Computed values

Crystal  Space group  Method  Result  experiment
tetragonal Sc₄RuCo  P4/mmm, #123  SevenNet-0 (machine-learned potential)  modulus of rigidity (Hill average) 13.65 GPa; VRH-averaged elastic modulus E 38.36 GPa; elastic tensor component C11 127.7 GPa; elastic tensor component C12 75.99 GPa; elastic tensor component C13 53.70 GPa; elastic tensor component C33 60.57 GPa  -
cubic Ga₄As₃Sb  P4̄3m, #215  WC  modulus of rigidity (Hill average) 36.27 GPa; VRH-averaged elastic modulus E 90.96 GPa; elastic tensor component C11 95.99 GPa; elastic tensor component C12 44.45 GPa; elastic tensor component C44 45.60 GPa; Voigt-Reuss-Hill Poisson ratio ν_VRH 0.254  -
tetragonal CoPtNi₂Cu₄  I4mm, #107  PET-OMat-S (machine-learned potential)  modulus of rigidity (Hill average) 61.48 GPa; VRH-averaged elastic modulus E 165.1 GPa; elastic tensor component C11 221.9 GPa; elastic tensor component C12 155.9 GPa; elastic tensor component C13 151.9 GPa; elastic tensor component C33 210.1 GPa  -
trigonal Mn₃STe₂  P3m1, #156  MACE-MPA-0 (machine-learned potential)  modulus of rigidity (Hill average) 13.91 GPa; VRH-averaged elastic modulus E 36.97 GPa; elastic tensor component C11 54.83 GPa; elastic tensor component C12 26.19 GPa; elastic tensor component C13 23.84 GPa; elastic tensor component C33 67.45 GPa  -
Ga7AlN4P4  P3m1  PET-OMat-S (machine-learned potential)  modulus of rigidity (Hill average) 56.18 GPa; VRH-averaged elastic modulus E 141.5 GPa; elastic tensor component C11 166.8 GPa; elastic tensor component C12 52.77 GPa; elastic tensor component C13 56.56 GPa; elastic tensor component C33 227.1 GPa  -
tetragonal Fe₂Pd₉Cu  P4/mmm, #123  PET-OMat-S (machine-learned potential)  modulus of rigidity (Hill average) 57.93 GPa; VRH-averaged elastic modulus E 153.5 GPa; elastic tensor component C11 188.8 GPa; elastic tensor component C12 123.9 GPa; elastic tensor component C13 125.5 GPa; elastic tensor component C33 189.0 GPa  -
tetragonal Al₄MnCu  P4/mmm, #123  PET-OMat-S (machine-learned potential)  modulus of rigidity (Hill average) 63.22 GPa; VRH-averaged elastic modulus E 162.1 GPa; elastic tensor component C11 157.8 GPa; elastic tensor component C12 111.9 GPa; elastic tensor component C13 90.86 GPa; elastic tensor component C33 214.4 GPa  -
monoclinic IrGe  C2/m, #12  SevenNet-l3i5 (machine-learned potential)  modulus of rigidity (Hill average) 46.85 GPa; VRH-averaged elastic modulus E 130.0 GPa; Voigt-Reuss-Hill Poisson ratio ν_VRH 0.388; polycrystalline longitudinal sound velocity 4.344 km/s; polycrystalline shear wave velocity 1.858 km/s; ΘD (elastic) 247.1 K  IrGe (Pnma): Debye temperature 160 K (polycrystal, calorimetric, T^3 term of normal-state low-temperature heat capacity)
tetragonal CO₂  P4₂/mnm, #136  PBEsol+D3(BJ)  modulus of rigidity (Hill average) 3.28 GPa; VRH-averaged elastic modulus E 8.25 GPa; elastic tensor component C11 7.00 GPa; elastic tensor component C12 4.08 GPa; elastic tensor component C13 5.34 GPa  CO2 (solid, Pa-3): Young's modulus 13.12 GPa (80 K)
monoclinic Ni₃AgSn₃  Cm, #8  MACE-MPA-0 (machine-learned potential)  modulus of rigidity (Hill average) 32.10 GPa; VRH-averaged elastic modulus E 85.80 GPa; Voigt-Reuss-Hill Poisson ratio ν_VRH 0.336; polycrystalline longitudinal sound velocity 3.898 km/s; polycrystalline shear wave velocity 1.936 km/s; ΘD (elastic) 248.1 K  -
Ba2SnP2  Immm  MACE-MPA-0 (machine-learned potential)  modulus of rigidity (Hill average) 23.04 GPa; VRH-averaged elastic modulus E 59.12 GPa; Voigt-Reuss-Hill Poisson ratio ν_VRH 0.283; polycrystalline longitudinal sound velocity 3.809 km/s; polycrystalline shear wave velocity 2.096 km/s; ΘD (elastic) 226.8 K  -
Ti3MoC3N  R3m  PET-MAD-S 1.6 (machine-learned potential)  modulus of rigidity (Hill average) 160.6 GPa; VRH-averaged elastic modulus E 399.9 GPa; elastic tensor component C11 463.6 GPa; elastic tensor component C12 152.5 GPa; elastic tensor component C13 170.0 GPa; elastic tensor component C33 437.8 GPa  -
tetragonal Zr₅In₂Sn  I4/mmm, #139  SevenNet-l3i5 (machine-learned potential)  modulus of rigidity (Hill average) 28.05 GPa; VRH-averaged elastic modulus E 76.71 GPa; elastic tensor component C11 122.3 GPa; elastic tensor component C12 86.03 GPa; elastic tensor component C13 83.03 GPa; elastic tensor component C33 120.8 GPa  -
trigonal Mg₆Ir₂Ag  P3̄m1, #164  MACE-MPA-0 (machine-learned potential)  modulus of rigidity (Hill average) 29.87 GPa; VRH-averaged elastic modulus E 80.06 GPa; elastic tensor component C11 153.5 GPa; elastic tensor component C12 71.44 GPa; elastic tensor component C13 41.59 GPa; elastic tensor component C33 141.2 GPa  -
tetragonal CaMgAuSi₂  I4̄m2, #119  MACE-MPA-0 (machine-learned potential)  modulus of rigidity (Hill average) 39.31 GPa; VRH-averaged elastic modulus E 100.4 GPa; elastic tensor component C11 130.3 GPa; elastic tensor component C12 34.77 GPa; elastic tensor component C13 49.64 GPa; elastic tensor component C33 150.6 GPa  -
cubic CsSrH₃  Pm3̄m, #221  SevenNet-0 (machine-learned potential)  modulus of rigidity (Hill average) 13.73 GPa; VRH-averaged elastic modulus E 33.86 GPa; elastic tensor component C11 49.01 GPa; elastic tensor component C12 7.19 GPa; elastic tensor component C44 10.30 GPa; Voigt-Reuss-Hill Poisson ratio ν_VRH 0.233  -